yttrium aluminum garnet (Y3Al5O12), (1 0 0) surface | r²SCAN | surface energy γ 1.83 J/m^2
NaLaSn (P6_3/mmc) | r²SCAN | G 22 GPa | Young's modulus of elasticity 56 GPa
Ti3Se (Cmcm), Al interstitial defect | r²SCAN (remark: with one Se atom pushed out of its site, with the framework broken) | binding energy E_b of one inserted Al atom -1.78 eV
BaAl2Ge2 (Pnma), (0 0 1) surface | r²SCAN (remark: on (001), N next to Al, H to Ge) | energy barrier for NH3 dissociation from the molecularly adsorbed state (r²SCAN) 0.84 eV | NH3 dissociation barrier starting from the gas-phase molecule at the r2SCAN level 0.16 eV | TS energy for NH3 bond scission calculated with the r2SCAN meta-GGA 0.161 eV
Ti9C2N4 (P-3c1), neutral N vacancy defect | r²SCAN | change in total supercell magnetisation on introducing a vacancy 0.00 μ_B
Tc4Fe3Ga2 (P-1), (01-1) surface | r²SCAN | surface energy γ 2.42 J/m^2
BaInPb (P63/mmc) | r²SCAN+rVV10 | ΔE_f -0.67 eV per atom
Mn2CoAl (F-43m), (1 1 0) surface | the study of adsorption in BEEF-vdW (on RPBE's structures) | BEEF-vdW ensemble uncertainty in the H adsorption energy 0.07 eV | BEEF-vdW uncertainty in the adsorption energy of CH3 0.18 eV | BEEF-vdW ensemble spread of the difference between the H* and CH3* binding energies 0.11 eV
La3Co2Al3 (Cmcm) | r²SCAN | G 25 GPa | Young's modulus of elasticity 66 GPa
ordered ZnSe0.75S0.25 (R3m) | r²SCAN | mass density 5.02 g cm⁻³ | decomposition energy (negative if stable) 9 meV/atom
Y2SiP (Cmcm), (1 1 1) surface | r²SCAN+rVV10 | surface energy γ 1.10 J/m^2
Y5Ru2 (C2/c) | r²SCAN | ΔE_f -0.32 eV per atom [lab value: formation enthalpy = -0.283 eV per atom (give or take 0.032, by direct-synthesis calorimetry)]
Zr4GaN2 (Cmcm) | r²SCAN | mass density 7.01 g cm⁻³ | decomposition energy (negative if stable) 35 meV/atom | energy of cohesion 6.40 eV per atom | electronic density of states at the Fermi level N(E_F) 0.34 per eV per atom
AgInSeS (I2_12_12_1) | the study of doping limits (r²SCAN+rVV10, against HSE06's band edges) | n-type doping limit (E_CBM − E_F) -0.11 eV | p-type dopability limit above the valence band edge 0.12 eV
NaPb4Se5 (Immm), (0 1 0) surface | r²SCAN | r2SCAN molecular adsorption energy of CO2 -0.27 eV
Pd5Cd3 (Cmmm) | r²SCAN | net magnetization 0.00 μB/atom
MgAl2SiN4 (Pmn2_1) | GW (G₀W₀@r²SCAN) | computed energy gap 6.40 eV
Lu24Cu7FeO48 (P-1) | r²SCAN+U | ΔE_f -3.13 eV per atom
MgTaOsIr (F-43m) | r²SCAN | ΔE_f -0.54 eV per atom
nickelous sulfate (Cmcm) | r²SCAN | mass density 4.03 g cm⁻³ | decomposition energy (negative if stable) -97 meV/atom | energy of cohesion 4.57 eV per atom [lab value: density = 4.01 g/cm³ (orthorhombic, 298 K)]
Nb2NiSe4 (P-3m1) | r²SCAN+rVV10 (remark: the magnetic order is undecided) | site magnetic moment (max.) 1.00 μ_B | μ_0M 0.15 T | absolute spin polarisation at the Fermi level 20 % | energy by which FM order is favored over the best competing order 1 meV per magnetic atom
BiGa2S4 (P4/nnc) | r²SCAN | ε_elec from r2SCAN 6.59
ZnSnF6 (R-3) | r²SCAN+rVV10 | elongation of the equilibrium morphology 1.105 | particle flatness (Wulff model) 1 | largest {hkl} Wulff area fraction 97 % | surface energy weighted by Wulff facet area fractions 0.55 J/m^2 | formation energy of a 5 nm nanoparticle -2.662 eV per atom | sphericity of the Wulff shape 0.82
Y2ZrO5 (P2_1/c) | r²SCAN | computed energy gap 4.48 eV
ordered Ga1.5Al0.5O3 (P-1), Sn substitutional on Ga | a hydrogen-like model (on r²SCAN's band mass) (remark: a hydrogen-like estimate) | HSE06 donor ionization energy 0.04 eV | deepest defect transition level measured from the nearer of the VBM and CBM (HSE06) 0.04 eV
ZrN (P63/mmc) | r²SCAN | mass density 7.12 g cm⁻³ | energy of cohesion 7.05 eV per atom | electronic density of states at the Fermi level N(E_F) 0.198 per eV per atom [lab value: ZrN (NaCl type, Fm-3m): cohesive energy = 7.48 eV per atom; ZrN (cubic, Fm-3m): density = 7.32 g/cm³ (293 K)]
MgAg2Cd (Fm-3m), (110) surface | r²SCAN | vacuum work function 4.28 eV
Li2NiSn3O8 (R-3m) | r²SCAN | ΔE_f -1.84 eV per atom
Ba6MgHf(BO3)6 (R-3), O interstitial | r²SCAN | binding energy E_b of one inserted O atom -1.00 eV | ΔV_rel(O_i) 13.5 Å^3 | difference in total cell magnetic moment (with minus without one interstitial O atom) 0.00 μ_B
ZnGa3ON3 (P1) | HSE06 | computed minimum direct energy gap 2.61 eV
Y7Al24MoO48 (C2) | r²SCAN | ΔE_f -3.36 eV per atom
Sr16V7SiO32 (P-1) | r²SCAN+U | site magnetic moment (max.) 0.78 μ_B | μ_0M 0.00 T | energy by which FM order is favored over the best competing order -9 meV per magnetic atom